Computed values

1. CdZn2Se3 (P3m1): DFT-r2SCAN lattice constant a 4.097 angstrom, lattice constant c 20.39 angstrom
2. MoN (P3m1): DFT-PBEsol D(E) averaged from about 0.4 eV below to about 0.4 eV above EF 0.537 states/eV per atom
3. corundum V2O3 (R-3c): MACE-MPA-0 (machine-learned potential) (remark: doubtful: it relaxed to a cell whose proportions differ from the given one's by over 8%) volume 10.7 A^3/atom; vs measured: volume 9.88 Å³/atom (diffraction)
4. MgTe (P6_422), neutral V_Te center, 24-atom cell: DFT-r2SCAN avg. 1NN radial relaxation around the defect (+ outward, − inward) -0.293 angstrom, largest displacement of a host atom 0.353 angstrom
5. NaAuO2 (C2/m): PBE+D4 (remark: doubtful: it includes the strain energy of another functional's geometry) formation enthalpy -0.78 eV atom⁻¹
6. paratellurite (TeO2), neutral V_Te center, 24-atom cell, O-rich: MACE-MPA-0+D3(BJ) (machine-learned potential) formation enthalpy 1.51 eV
7. alpha-Fe: DFT-PBEsol D(E) averaged from about 0.4 eV below to about 0.4 eV above EF 0.924 states/eV per atom, electron spin polarization in an energy window around EF 35.38 %, maximum site-projected spin moment 2.122 μB; vs measured: ordered moment 2.2 μB (bcc, for Fe, 0 K, neutron diffraction)
8. Sc2TiSiO7 (Cm), (010) surface, 8.7 Å film: DFT-HSE06 ionization energy 7.47 eV
9. LiNiP2O7 (C2), neutral V_O center (site 3 of 4), 33-atom cell, from the pure elements: WC (remark: doubtful: it includes the strain energy of another functional's geometry) formation enthalpy 1.80 eV
10. LiSrSbS3 (P2_1/c), Ni_Li center, 1 in 4: MACE-MPA-0 (machine-learned potential) substitution energy E_sub 2.51 eV
11. RbAuO (I4/mmm), F substituting for O, 8.33% F: revPBE+D3 calculated maximum bandgap in the neighbourhood of the Fermi energy 0.882 eV, calculated highest occupied to lowest unoccupied eigenvalue gap 0.408 eV
12. B1 ZrN: DFT-PBE D(E) averaged from about 0.4 eV below to about 0.4 eV above EF 0.331 states/eV per atom
13. PtNiGeSi (Pmc2_1), (010) face, 17.7 Å film: DFT (LDA) (remark: doubtful: it includes the strain energy of another functional's geometry) E_surf 2.24 J m⁻²
14. ordered CdS0.5Se0.5 (R-3m), (11-20) face, 7.8 Å film: DFT-PBEsol CBM depth below vacuum 4.99 eV
15. Hf4PtCd (C2/m): DFT-PBEsol volume 19.8 A^3/atom
16. CaF2 (Fm-3m), O_F center, 1 in 32: DFT-r2SCAN lattice constant a 5.445 angstrom, average nearest-neighbor distance at the 4-coordinate dopant site 2.382 angstrom, atomic volume change ΔΩ/Ω0 0.313 %
17. Tl2WCl6 (Fm-3m), (110) face, 14.2 Å film: DFT-PBE E_surf 0.05 J m⁻²
18. orthorhombic LaScO3 (Pnma), Bi substituting for La, 1 in 8: PBEsol0 calculated maximum bandgap in the neighbourhood of the Fermi energy 5.809 eV, calculated highest occupied to lowest unoccupied eigenvalue gap 5.809 eV; vs measured: undoped LaScO3 (Pnma): band gap 6.0 eV (onset of optical conductivity)
19. LaSO (Cmce), (110) face, 10.7 Å film: PBEsol+D3(BJ) (remark: doubtful: it includes the strain energy of another functional's geometry) E_surf 1.31 J m⁻²
20. hexagonal BaTiS3 (P6_3/mmc): DFT-PBEsol volume 22.0 A^3/atom; vs measured: volume 22.92 Å³/atom (diffraction)
21. In4As2NSb (Pm): DFT (LDA) calculated band gap 0.00 eV
22. L12 TiZn3 (Pm-3m): DFT-PBEsol lattice constant a 3.856 angstrom; vs measured: a = 3.94 Å (cubic)
23. CdZnSnO4 (Pmma): PBE+D3(BJ) volume 13.3 A^3/atom
24. Mo3Se5S (Cm): DFT (LDA) formation enthalpy -0.75 eV atom⁻¹